Calculated properties

When BaSrF2Cl2 (Imma) (under uniaxial strain of +0.75% in the [001] direction) is calculated with r2SCAN, the a-axis length is 6.020 Å, the b-axis lattice constant is 6.060 Å, the c is 14.29 Å, the crystal density is 4.253 g cm⁻³, the mean nearest-neighbour distance is 2.749 Å and the shortest Cl nearest-neighbour distance is 3.161 Å.

When In2GaAlSb4 (P3m1) ((11-20) biaxial strain, ε = -2.4%) is calculated with PBE, the a-axis length is 4.470 Å, the c is 14.60 Å, the crystal density is 5.237 g cm⁻³, the mean nearest-neighbour distance is 2.720 Å, the shortest Al nearest-neighbour distance is 2.667 Å and the longest Al–X distance (X = first-shell neighbor) is 2.737 Å.

When YRu3Si2 (P6/mmm) ((0001) biaxial strain, ε = -1%) is calculated with PBEsol, the a-axis length is 5.436 Å, the c is 3.651 Å, the crystal density is 7.968 g cm⁻³, the mean nearest-neighbour distance is 2.529 Å, the shortest Si nearest-neighbour distance is 2.407 Å and the longest Si–X distance (X = first-shell neighbor) is 2.407 Å.

We ran r2SCAN on Hf2Ge (I4/mcm) and found that its a-axis length is 6.595 Å, its c is 5.268 Å, its crystal density is 12.46 g cm⁻³, its mean nearest-neighbour distance is 2.758 Å, its shortest Ge nearest-neighbour distance is 2.634 Å and its longest Ge–X distance (X = first-shell neighbor) is 2.820 Å. As measured, it has a = 6.574, c = 5.361 Å (CuAl2 type).

We ran PBE on Ga4Al3P7 (R3m) ((0001) biaxial strain, ε = +1%) and found that its a-axis length is 3.932 Å, its c is 66.44 Å, its crystal density is 3.229 g cm⁻³, its mean nearest-neighbour distance is 2.386 Å, its shortest Ga nearest-neighbour distance is 2.385 Å and its longest Ga–X distance (X = first-shell neighbor) is 2.403 Å.

When GaAlO3 (Cm) (+1% biaxial strain in the (001) plane) is calculated with PBEsol, the a-axis length is 12.16 Å, the b-axis lattice constant is 3.013 Å, the c is 5.708 Å, the crystal density is 4.737 g cm⁻³, the mean nearest-neighbour distance is 1.832 Å and the shortest Ga nearest-neighbour distance is 1.821 Å.

When Ba2SnTiO6 (P4/mmm) ((110) biaxial strain, ε = +1%) is calculated with PBE, the a-axis length is 4.128 Å, the c is 8.279 Å, the crystal density is 6.323 g cm⁻³, the mean nearest-neighbour distance is 2.203 Å, the shortest O nearest-neighbour distance is 1.986 Å and the longest O–X distance (X = first-shell neighbor) is 2.154 Å.

We ran PBE on FePtNi (P3m1) ((0001) biaxial strain, ε = -1%) and found that its a-axis length is 2.647 Å, its c is 6.408 Å, its crystal density is 13.23 g cm⁻³, its mean nearest-neighbour distance is 2.539 Å, its shortest Pt nearest-neighbour distance is 2.647 Å and its longest Pt–X distance (X = first-shell neighbor) is 2.709 Å.

When In3GaN4 (Pm) ((001) biaxial strain, ε = -0.75%) is calculated with PBE, the a-axis length is 5.616 Å, the b-axis lattice constant is 3.458 Å, the c is 6.102 Å, the crystal density is 6.591 g cm⁻³, the mean nearest-neighbour distance is 2.069 Å and the shortest N nearest-neighbour distance is 1.963 Å.

When NaBiV4O12 (P-1) (at 5 gigapascals) is calculated with r2SCAN, the a-axis length is 4.936 Å, the b-axis lattice constant is 6.922 Å, the c is 7.051 Å, the crystal density is 4.967 g cm⁻³, the mean nearest-neighbour distance is 1.781 Å and the ⟨d⟩ from the Na site to its 6 NNs is 2.309 Å.

When LaCu3Pt2 (P6/mmm) (under uniaxial strain of -1.6% in the [1-100] direction) is calculated with r2SCAN, the a-axis length is 5.192 Å, the c is 4.256 Å, the crystal density is 11.88 g cm⁻³, the mean nearest-neighbour distance is 2.661 Å, the shortest Pt nearest-neighbour distance is 2.599 Å and the longest Pt–X distance (X = first-shell neighbor) is 2.613 Å.

When CsW2O6 (Fd-3m) is calculated with PBE, the a-axis length is 10.45 Å, the crystal density is 6.955 g cm⁻³ and the mean nearest-neighbour distance is 2.098 Å. In the lab, it shows a = 10.321 Å (single crystal, 250 K, synchrotron single-crystal X-ray diffraction).

When PtCoOSe (R3m) is calculated with PBE, the a-axis length is 3.139 Å, the c is 20.00 Å, the crystal density is 10.19 g cm⁻³, the mean nearest-neighbour distance is 2.075 Å, the shortest Co nearest-neighbour distance is 2.059 Å and the longest Co–X distance (X = first-shell neighbor) is 2.245 Å.

When inverse perovskite Ba3PbO (Pm-3m) is calculated with PBEsol, the a-axis length is 5.427 Å, the crystal density is 6.598 g cm⁻³ and the mean nearest-neighbour distance is 2.938 Å. Experiment gives it a = 5.459 Å (antiperovskite).

When HfTiO4 (P21) (-1% uniaxial strain along [100]) is calculated with PBE, the a-axis length is 4.956 Å, the b-axis lattice constant is 5.078 Å, the c is 5.191 Å, the crystal density is 7.478 g cm⁻³, the mean nearest-neighbour distance is 1.994 Å and the shortest Ti nearest-neighbour distance is 1.873 Å. In the lab, unstrained HfTiO4 (Pbcn) shows a density of 7.21 g/cm³.

We ran PBEsol on TaNbCN (P3m1) and found that its a-axis length is 3.244 Å, its c is 5.851 Å, its crystal density is 9.339 g cm⁻³ and its mean nearest-neighbour distance is 2.019 Å.

We ran PBE+U on Au4MnWO6 (P-1) and found that its a-axis length is 4.975 Å, its b-axis lattice constant is 8.694 Å and its c is 10.12 Å.

We ran PBE+D3(BJ) on AuScCl4 (C2/m) (at 1.5 gigapascals) and found that its a-axis length is 11.29 Å, its b-axis lattice constant is 3.696 Å, its c is 6.855 Å, its crystal density is 4.504 g cm⁻³, its mean nearest-neighbour distance is 2.516 Å and its shortest Cl nearest-neighbour distance is 2.492 Å.

When Hf2ZrNbO8 (Pmm2) is calculated with PBE, the a-axis length is 3.595 Å, the b-axis lattice constant is 3.595 Å, the c is 10.41 Å, the crystal density is 8.255 g cm⁻³, the mean nearest-neighbour distance is 2.063 Å and the shortest Nb nearest-neighbour distance is 2.045 Å.

When Co3Ag3Sn2 (Pmm2) ((100) biaxial strain, ε = +2%) is calculated with PBE, the a-axis length is 4.388 Å, the b-axis lattice constant is 5.874 Å, the c is 5.208 Å, the crystal density is 9.128 g cm⁻³, the mean nearest-neighbour distance is 2.652 Å and the shortest Sn nearest-neighbour distance is 2.689 Å.

When SnGeTe2 (Pmn2_1) (at 1 gigapascals) is calculated with rev-vdW-DF2, the a-axis length is 4.277 Å, the b-axis lattice constant is 11.82 Å, the c is 4.575 Å, the crystal density is 6.413 g cm⁻³, the mean nearest-neighbour distance is 2.882 Å and the shortest Ge nearest-neighbour distance is 2.777 Å.

We ran PBEsol on Ti2NbVN4 (R3m) ((10-10) biaxial strain, ε = +1.5%) and found that its a-axis length is 2.964 Å, its c is 29.77 Å, its crystal density is 6.417 g cm⁻³, its mean nearest-neighbour distance is 2.088 Å, its shortest N nearest-neighbour distance is 2.047 Å and its longest N–X distance (X = first-shell neighbor) is 2.203 Å.

When Sc2Ge2Te5 (P-3m1) is calculated with rev-vdW-DF2, the a-axis length is 4.168 Å, the c is 17.08 Å, the crystal density is 5.643 g cm⁻³ and the mean nearest-neighbour distance is 2.911 Å.

We ran r2SCAN on W3Mo5N8 (P3m1) (at 4 gigapascals) and found that its a-axis length is 2.839 Å, its c is 22.90 Å, its crystal density is 11.87 g cm⁻³, its mean nearest-neighbour distance is 2.148 Å, its shortest W nearest-neighbour distance is 2.120 Å and its longest W–X distance (X = first-shell neighbor) is 2.248 Å.

We ran LDA on GeSi5 (C2/m) (-1.5% uniaxial strain along [010]) and found that its a-axis length is 14.33 Å, its b-axis lattice constant is 3.775 Å, its c is 9.195 Å, its crystal density is 2.959 g cm⁻³, its mean nearest-neighbour distance is 2.333 Å and its shortest Ge nearest-neighbour distance is 2.356 Å.

We ran PBE+U on K2NaV3O9 (Pm) and found that its a-axis length is 9.148 Å, its b-axis lattice constant is 3.339 Å, its c is 15.05 Å and its lattice angle β of the conventional cell is 105.9 degrees.

When WO3 (P-42_1m) is calculated with r2SCAN, the a-axis length is 7.593 Å, the c is 3.891 Å, the crystal density is 6.864 g cm⁻³, the mean nearest-neighbour distance is 1.798 Å and the min. NN distance for W is 1.777 Å. In experiments on WO3 (γ, monoclinic, distorted ReO3 type, P21/c), the density is 7.21 g/cm³ (295 K).

We ran PBEsol on MnFe3Ni12 (P4/mmm) (-1.6% biaxial strain in the (001) plane) and found that its a-axis length is 3.440 Å, its c is 14.22 Å, its crystal density is 9.150 g cm⁻³, its mean nearest-neighbour distance is 2.432 Å, its shortest Ni nearest-neighbour distance is 2.432 Å and its longest Ni–X distance (X = first-shell neighbor) is 2.497 Å.

When BaWO3 (Pm-3m) is calculated with r2SCAN, the a-axis length is 4.050 Å, the crystal density is 9.228 g cm⁻³ and the mean nearest-neighbour distance is 2.193 Å.

We ran PBE on Al2S3 (R-3c) ((0001) biaxial strain, ε = +2%) and found that its a-axis length is 6.195 Å, its c is 16.27 Å, its crystal density is 2.767 g cm⁻³, its mean nearest-neighbour distance is 2.422 Å, its shortest S nearest-neighbour distance is 2.422 Å and its longest S–X distance (X = first-shell neighbor) is 2.484 Å. As measured, unstrained Al2S3 (γ, R-3c) has a density of 2.36 g/cm³.

When AlB5N4P2 (P3m1) is calculated with r²SCAN+rVV10, the a-axis length is 2.865 Å, the c is 20.46 Å, the crystal density is 2.273 g cm⁻³ and the mean nearest-neighbour distance is 1.673 Å.

We ran PBEsol on SnSi2O6 (C222) (under uniaxial strain of +1% in the [010] direction) and found that its a-axis length is 5.212 Å, its b-axis lattice constant is 9.630 Å, its c is 5.837 Å, its crystal density is 3.071 g cm⁻³, its mean nearest-neighbour distance is 1.653 Å and its shortest O nearest-neighbour distance is 1.615 Å.